DFT results

W-Rh compound WRh2 (I4_1/amd), (001) facet, slab thickness = 17.2 Å by PET-MAD-S 1.6 (machine-learned potential) => specific surface energy 3.59 J m-2
WRu2Al (Fm-3m), (110) surface, 8.6 Å film by PBEsol => DOS within ~0.2 eV of EF 0.661 states/eV per atom
Ti2V8GeSi5 (P1), neutral Ti vacancy, 32-atom cell, from the pure elements by LDA (remark: doubtful: it includes the strain energy of another functional's geometry) => formation energy 2.23 eV
As2 B4 P1 Sb1 (R3m), neutral missing arsenic atom (v_As) (site 1 of 2), periodic cell with 32 atoms by PBEsol (remark: doubtful: the cell, or its vacuum, may be too small for this result) => maximum spin magnetic moment on a single atom 0.363 μ_B
Au1 O8 Rb1 S2 (P-1) by HSE06 => lattice parameter a 4.273 Å, cell length b 5.218 Å, unit-cell parameter c 8.942 Å [experimental value: a = 4.236, b = 4.975, c = 8.89 Å (single crystal, single-crystal diffraction, on the paper's own axes)]
Rb2ZrBr5Cl (I4mm) by SevenNet-0 (machine-learned potential) => formation energy per atom -1.80 eV per atom
lithium niobate-type magnesium metatitanate, cerium incorporated on the titanium sublattice (Ce_Ti), 1/14 substitution by HSE06 => computed maximum bandgap in the neighbourhood of the Fermi energy 4.453 eV, computed energy gap between occupied and unoccupied states 4.453 eV [experimental value: undoped MgTiO3 (R-3): band gap 3.7 eV (298 K)]
Al8As7Sb (Cm), neutral Al interstitial, 48-atom cell by r2SCAN => max. displacement of host atoms 0.199 Å
Al1 P1 S1 Si1 (P3m1), 2D form, 1 layer thick by HSE06+D3 => mean nearest-neighbour distance 2.282 Å, height difference Δz between the highest and lowest atoms 4.474 Å, lattice parameter a 3.537 Å
hafnium aluminum nitride Hf2AlN (R-3m) by r2SCAN => lattice parameter a 3.177 Å, unit-cell parameter c 21.55 Å, D_calc 10.53 g/cm3, mean nearest-neighbour distance 2.415 Å, shortest interatomic distance 2.236 Å
magnesium nickel oxide Mg3NiO4 (Cmmm) by HSE06 => computed maximum bandgap in the neighbourhood of the Fermi energy 4.948 eV, computed energy gap between occupied and unoccupied states 4.948 eV, maximum spin magnetic moment on a single atom 1.732 μ_B
Nb3MoRu (Cmcm), (010) surface, 16.1 Å film by r2SCAN+SOC => specific surface energy 3.05 J m-2
Fe-Ga-Al compound Fe7GaAl4 (P-3m1), (10-10) facet, slab thickness = 10.5 Å by HSE06 (remark: doubtful) => work function φ 4.29 eV
Cs3RbC4O4 (Amm2) by PBEsol (remark: doubtful: the cell and its end members may not have kept one structure) => energy of mixing ΔE_mix (reference states: CsCO and RbCO, both in space group I4/mmm) 5.253 meV atom⁻¹
alpha-lead(IV) oxide (Pbcn), hydrogen incorporated on the oxygen sublattice (H_O), 1/16 substitution by WC => computed maximum bandgap in the neighbourhood of the Fermi energy 0.303 eV, computed energy gap between occupied and unoccupied states 0.000 eV [experimental value: undoped PbO2 (β, P42/mnm): optical gap 1.7 eV]
(111)-oriented L12 Ni3Ge surface, slab thickness = 4.1 Å by LDA (remark: doubtful: it includes the strain energy of another functional's geometry) => specific surface energy 2.07 J m-2